Calculated properties

* Rb4K2Be2O5 (C2/m, No. 12): HSE theoretical VBM–CBM gap 3.65 eV
* La3PtAu2 (Immm, No. 71): r²SCAN theoretical VBM–CBM gap 0.00 eV
* Mg4Pd3In (P4/mmm): r²SCAN theoretical VBM–CBM gap 0.00 eV
* Na2Cr2VSe6 (C2/m, No. 12): HSE theoretical VBM–CBM gap 0.00 eV
* Ra2YbPuO6 (Fm-3m, No. 225): r2SCAN+U theoretical VBM–CBM gap 0.82 eV
* CuMn2(AsO4)2 (P-1, No. 2): HSE theoretical VBM–CBM gap 2.71 eV
* K2Te4O9 (P21/c, No. 14): HSE theoretical VBM–CBM gap 4.19 eV
* AgCdSb (F-43m, No. 216): r2SCAN+rVV10 theoretical VBM–CBM gap 0.00 eV
* ScTiB3 (Cmcm, No. 63): r²SCAN theoretical VBM–CBM gap 0.00 eV
* Y4ScMg3 (P4/mmm, No. 123): r²SCAN theoretical VBM–CBM gap 0.00 eV
* RbTlAgCl3 (P21/m): HSE theoretical VBM–CBM gap 3.51 eV
* CaMoN2 (P63/mmc, No. 194): HSE theoretical VBM–CBM gap 0.47 eV
* C12H8Br2O4S2 (C2/c): HSE theoretical VBM–CBM gap 2.74 eV
* NaLa3SiS7 (P63, No. 173): HSE theoretical VBM–CBM gap 2.92 eV
* NdSmBr5 (P21/m, No. 11): HSE (remark: 4f levels left out) theoretical VBM–CBM gap 0.91 eV
* LiSCN (Pnma): r²SCAN theoretical VBM–CBM gap 3.95 eV
* Mg2CrBr6 (C2/m, No. 12): r2SCAN+U+rVV10 theoretical VBM–CBM gap 1.03 eV
* NbS3-I (P-1, No. 2): HSE theoretical VBM–CBM gap 1.09 eV [expt.: band gap = 1.0 eV (photoconduction edge)]
* K6CoS4 (P63mc, No. 186): HSE theoretical VBM–CBM gap 2.90 eV
* Ta7Te12 (C2/m): HSE theoretical VBM–CBM gap 0.00 eV
* orthorhombic SrPbO3: GW (G0W0@r2SCAN) theoretical VBM–CBM gap 1.57 eV [expt.: band gap = 1.76 eV (optical)]
* BiMnO4 (I41/amd, No. 141): HSE theoretical VBM–CBM gap 0.67 eV
* FrAmF6 (R-3): HSE theoretical VBM–CBM gap 3.84 eV
* C14H15ClN4O (P-1, No. 2): r2SCAN+rVV10 theoretical VBM–CBM gap 3.22 eV
* RbMnOsO6 (P312, No. 149): HSE theoretical VBM–CBM gap 1.78 eV
* WCr3 (P4/mmm, No. 123): r²SCAN theoretical VBM–CBM gap 0.00 eV
* ScRh6P4 (P-6, No. 174): r²SCAN theoretical VBM–CBM gap 0.00 eV
* Ag2PtCl2F4 (C2/m, No. 12): HSE theoretical VBM–CBM gap 2.51 eV
* CaMnRhGe2 (I-4m2, No. 119): r²SCAN theoretical VBM–CBM gap 0.00 eV
* Rb3AuS2 (R-3c): HSE theoretical VBM–CBM gap 3.32 eV
* RbKZnH4 (Cmcm, No. 63): HSE theoretical VBM–CBM gap 4.30 eV
* CsGdMgSe3 (Cmcm): r2SCAN+rVV10 theoretical VBM–CBM gap 2.72 eV